Calculated properties

Compound  Symmetry  System  measured  Method  Remark  Result
PtSr₂  R-3m, rhombohedral  -  -  DFT-HSE06  doubtful: it includes the strain energy of another functional's geometry  E_form -0.64 eV per atom
C₆H₁₅N₃O₇  P2₁, monoclinic  at 0.5 GPa  C6H15N3O7 (P21) at ambient pressure: volume = 8.63 Å³/atom (98 K, diffraction)  BEEF-vdW  -  cell volume per atom 9.0 Å3/atom
AuRhTa₁₂Sb₂  Pmm2, orthorhombic  +0.8% biaxial strain in the (001) plane  -  DFT-r2SCAN  -  cell length a 5.268 Å; b 5.269 Å; c-axis lattice parameter 10.40 Å; crystal density 15.61 g/cm³; nearest-neighbor distance averaged over all atoms 2.672 Å; shortest center-to-vertex distance in the Ta coordination polyhedron 2.492 Å
Pd₂La₃Ge₂  Immm, orthorhombic  -  -  DFT-HSE06  -  computed bandgap energy 0.00 eV
Mg3ZnPb2S4Se2  P1  -0.75% biaxial strain in the (001) plane  -  DFT-r2SCAN  -  conduction-band effective mass 0.61 m₀
Bi₂SbS₄  Imma, orthorhombic  +1% uniaxial strain along [100]  -  DFT-PBEsol  -  cell volume per atom 25.9 Å3/atom
CCl₂F₂  Fdd2, orthorhombic  -  -  PBEsol+D3  -  computed minimum vertical band gap 5.856 eV
ordered PbS₀.₂₅Se₀.₅Te₀.₂₅  F222, orthorhombic  -  -  DFT-PBEsol  doubtful: it relaxed to a cell whose proportions differ from the given one's by over 8%  cell volume per atom 29.1 Å3/atom
SbSeCl  Cm, monoclinic  -  -  rVV10  -  crystal density 4.541 g/cm³; nearest-neighbor distance averaged over all atoms 2.838 Å; cell length a 12.09 Å; b 8.132 Å; c-axis lattice parameter 9.256 Å; lattice angle β of the conventional cell 130.6 °
Nb2MoS4Se2  P-6m2  -  -  rev-vdW-DF2  -  DOS within ~0.2 eV of E_F 0.674 states/eV per atom
Al₄AgCoRu₃  Fmm2, orthorhombic  +3.6% biaxial strain in the (001) plane, other dimensions held  -  DFT-HSE06  -  total magnetic moment per atom 0.33 μB/atom
Ni₇Co  P-6m2, hexagonal  -  -  DFT-HSE06  doubtful: it includes the strain energy of another functional's geometry  E_form 0.02 eV per atom